With revTPSS, we obtain for Cs2AgF4 (Cmce) an Ag spin moment of 0.54 μB.

With r²SCAN+rVV10, we obtain for BiCuOSe (bismuth copper oxyselenide) (No. 129) an enthalpy of formation of -0.77 eV per atom.

With PBE, we obtain for δ-NaAsSe2 a theoretical energy band gap of 1.20 eV. When NaAsSe2 (Pc) is measured, the band gap is 1.75 eV (powder, optical absorption edge).

With r²SCANh, we obtain for corundum-type Ta2Mg4O9 (remark: of the electrons alone, at long wavelengths) a n of 1.87 and a birefringence of 0.0193.

With revPBE+D3, we obtain for ZnNd2BaO5 (No. 140) an enthalpy of formation of -2.76 eV per atom.

Calculations on β-gallium(II) sulfide (No. 194) with PBE0 yield a modulus of elasticity in shear (isotropic) of 11.5 GPa, an isotropic Young's modulus of 27.9 GPa, an isotropic Poisson ratio ν of 0.213, an elastic stiffness c11 of 108 GPa, an elastic stiffness c12 of 25.7 GPa and an elastic stiffness c13 of 0.8 GPa. Experiment gives it a C11 of 157 GPa (β, single crystal, Brillouin scattering), a C12 of 33.4 GPa (Brillouin scattering by Polian et al.) and a C13 of 15 GPa (295 K, ultrasound).

Calculations on Li2SiO3 (lithium metasilicate) (No. 36) with PET-OMat (a learned potential that was trained on PBE), at its own relaxed structure and not DFT's yield an enthalpy of formation of -2.55 eV per atom. In the lab, it shows a formation enthalpy of -1653 kJ/mol (orthorhombic).

Calculations on A15 IrCr3 with AM05 yield a unit-cell parameter a of 4.584 angstrom. In the lab, it shows a = 4.685 Å (experimental value quoted from ICSD 102780).

With HSE06+D3, we obtain for monoclinic KLuW a unit-cell parameter a of 10.540 angstrom, a b-axis length of 10.195 angstrom, a lattice constant c of 7.417 angstrom and a unit-cell angle β of 130.75 deg. Measurements on it find a = 10.576, b = 10.214, c = 7.487 Å (single crystal, single-crystal X-ray diffraction, on the paper's own axes).

Calculations on sulvanite copper niobium selenide (No. 215) with SCAN yield a unit-cell parameter a of 5.632 angstrom. Measurements on it find a = 5.654 Å (powder).

Calculations on HgTe (F-43m) with r²SCAN+rVV10 yield a modulus of elasticity in shear (isotropic) of 13.2 GPa, an isotropic Young's modulus of 36.1 GPa, an isotropic Poisson ratio ν of 0.361, an elastic stiffness c11 of 52.8 GPa, an elastic stiffness c12 of 38.4 GPa and an elastic stiffness c13 of 38.4 GPa. Experiment gives it a shear modulus of 14.7 GPa, a Young's modulus of 39.4 GPa (290 K, Hill average from single-crystal stiffnesses), a Poisson's ratio of 0.35 (290 K, Hill average from single-crystal stiffnesses), a C11 of 54.8 GPa (zincblende, 290 K) and a C12 of 38.1 GPa (zincblende, 290 K).

Calculations on chalcopyrite zinc germanium arsenide (No. 122) with PBE+D3 yield a unit-cell parameter a of 5.671 angstrom and a lattice constant c of 11.208 angstrom. When it is measured, a = 5.672, c = 11.153 Å (chalcopyrite, 298 K).

Calculations on scheelite calcium tungsten oxide with r²SCAN0 yield an ε_inf of 3.33. When it is measured, the electronic permittivity is 3.65 (scheelite, in the basal plane).

Calculations on Th3Si2 (No. 127) with AM05 yield a volume of 24.7 Å³ per atom. Experiment gives it a volume of 25.50 Å³/atom (diffraction).

Calculations on ferruccite (sodium fluoroborate) (No. 63) with r2SCAN yield a unit-cell parameter a of 6.763 angstrom, a b-axis length of 6.060 angstrom and a lattice constant c of 6.755 angstrom. Measurements on it find a = 6.842, b = 6.272, c = 6.795 Å (293 K, synchrotron powder XRD, on the paper's own axes).

With PBE+U, we obtain for α-manganese(II) sulfate an enthalpy of formation of -1.94 eV per atom. Experiment gives it a formation enthalpy of -1066.1 kJ/mol, or -1.8416 eV/atom (orthorhombic, 298 K).

Calculations on PbBrF (P4/nmm) with rev-vdW-DF2 yield a unit-cell parameter a of 4.194 angstrom and a lattice constant c of 7.614 angstrom. Experimentally, it has a = 4.188, c = 7.605 Å (tetragonal).

Calculations on M'-type yttrium tantalate (r2SCAN-optimized structure) with G₀W₀@r²SCAN yield a theoretical energy band gap of 6.32 eV. Experiment gives it an optical gap of 5.1 eV (at an unstated temperature, from absorption and luminescence, on a powder).

With PBE+D3, we obtain for triclinic copper(II) tungstate (remark: in its own antiferromagnetic order) a magnetization M of 0.00 μB per atom.

Calculations on hexagonal tantalum diboride with RPBE yield an enthalpy of formation of -0.63 eV per atom. Experimentally, TaB2 (P6/mmm) has a formation enthalpy of -209.2 kJ/mol (298 K).

With PBEsol, we obtain for EuBiW2O9 (Pnma) a Eu spin moment of 5.94 μB.

Calculations on Li2WO3(TeO3) (P21/c) with r²SCAN+rVV10 yield an enthalpy of formation of -2.05 eV per atom.

Calculations on skutterudite cobalt triantimonide with MS2 yield a unit-cell parameter a of 9.018 angstrom. When it is measured, a = 9.036 Å (skutterudite).

With RPBE, we obtain for CsH2PO4 (CDP) (No. 11) a volume of 16.8 Å³ per atom. In the lab, CsH2PO4 (P21/m) shows a volume of 14.67 Å³/atom (diffraction).